crystal, symmetry, functional, K0 [GPa], experimental value
Zn2CaLi4, Cmmm, r²SCAN, 23, -
MoOs3, P63/mmc, r²SCAN, 385, -
Co4ZrGdB4, P4/mmm, r²SCAN, 184, -
pyrite-type zinc peroxide, -, r²SCAN, 164, "ZnO2 (Pa-3): bulk modulus 174 GPa (nanostructure, compression to 36 GPa at room temperature)"
Al4Fe3Mn, I4/mmm, r²SCAN, 117, -
GaNiTi, P-62m, PBEsol, 161, -
Mo2TaO6, P42/mnm, r²SCAN, 233, -
La6BO6N3, Cmcm, r²SCAN, 136, -
Pd3Te4, P-3m1, r2SCAN+rVV10, 86, -
CoMo4Zr9, P63/mmc, r²SCAN, 135, -
MnLaSbO, P4/nmm, r²SCAN, 65, -
Ca4MgPb3, Im-3m, r²SCAN, 34, -
PtSr2As2, C2/m, r²SCAN, 59, -
GaY2P, Cmcm, r²SCAN, 79, -
NiSbO4, I41md, r²SCAN, 196, -
Sn2MgO3, Cmcm, r2SCAN+rVV10, 41, -